First-principles data

With DFT-PBEsol, we obtain for Au1 Nb4 in C2/m a computed bandgap energy of 0.00 eV.
In experiments on AgAlTe2 (I-42d), the band gap is 2.27 eV (300 K, room-temperature measurement quoted from Tell et al.). Calculations on AgAlTe2 in I-42d with HSE12 yield a computed largest energy gap near the Fermi level of 2.475 eV and a computed energy separation between the highest filled and lowest empty states of 2.475 eV.
Calculations on a S(P) center (site 3 of 6) in As1 Ga4 In3 P6 in Imm2 (1 out of 12) with DFT (LDA) yield a computed largest energy gap near the Fermi level of 0.339 eV and a computed energy separation between the highest filled and lowest empty states of 0.000 eV.
Calculations on a Pb1 S1 Se1 Sn1(11-20) slab in R3m (film 8.4 angstroms in thickness) with MS1 (remark: doubtful: the cells may differ in a second way, such as a distortion that only some of them made, so their differences needn't come from the stated change) yield an ionization potential (IP) of 4.41 eV.
With DFT-r2SCAN, we obtain for Au1 Cu2 Pd2 in C2/m a D(E) averaged from about 0.2 eV below to about 0.2 eV above EF of 0.313 states/eV per atom.
Calculations on Ag2 Ga2 Ge1 O6 in C2/m with MACE-MPA-0 (machine-learned potential) yield an E_form of -1.45 eV per atom.
Calculations on PdNi5 in P-62m with SevenNet-0 (machine-learned potential) yield a bulk modulus of 208 GPa.
With DFT-HSE06, we obtain for La1 Na2 Sb1 Te4 in P2/m a cell volume per atom of 33.3 A^3/atom.
Calculations on a V(Os)× center in caesium hexachloroosmate(IV) in Fm-3m (supercell of 36 atoms) with vdW-DF2 yield a D(E) averaged from about 0.4 eV below to about 0.4 eV above EF of 0.727 states/eV per atom, a degree of spin polarisation around EF of -14.34 %, a net magnetic moment of the simulation cell (spin only) of 7.562 μ_B and a highest spin moment of any atom of 1.788 μ_B.
With PET-OMAD-S (machine-learned potential), we obtain for a Na(Zr) center (14-fold site) in Bi2 Ru1 Zr6 in P31m (1 out of 18) a ΔE_sub of 1.91 eV.
With DFT-r2SCAN, we obtain for a neutral Ir vacancy (next to 4 Ir, 4 W and 4 Zn) in W2Ir3Zn in P4/mmm (24-atom cell) an average outward displacement of the defect's nearest neighbors of -0.019 Å and a maximum host-atom displacement Δr_max of 0.070 Å.
Calculations on Ca2 P1 Pt1 in Amm2 with DFT (LDA) yield a D(E) averaged from about 0.2 eV below to about 0.2 eV above EF of 0.600 states/eV per atom and an average band velocity magnitude at EF of 2.871 10⁵ m/s.
Calculations on Ir1 Sr1 Zn2 in R-3m with SevenNet-0 (machine-learned potential) yield a cell volume per atom of 21.0 A^3/atom.
With N12, we obtain for an Al1 O6 Sc1 Y2(11-20) slab in R-3 (film 5.5 angstroms in thickness) an EA of 2.10 eV.
Calculations on Si substituting for Ga in In2GaAl3As6 in P1 (1 in 4) with r2SCAN+SOC (remark: doubtful: it includes the strain energy of another functional's geometry) yield a ΔE_sub of 1.70 eV.
With GW (G0W0 from PBE), we obtain for a Zn(i)× center in ordered Mg0.25Cd0.125Zn0.625O in P3m1 (supercell of 48 atoms) (remark: doubtful: the step to a band edge, which was taken from another method's bands, may not hold here) a computed largest energy gap near the Fermi level of 1.307 eV and a computed energy separation between the highest filled and lowest empty states of 1.307 eV.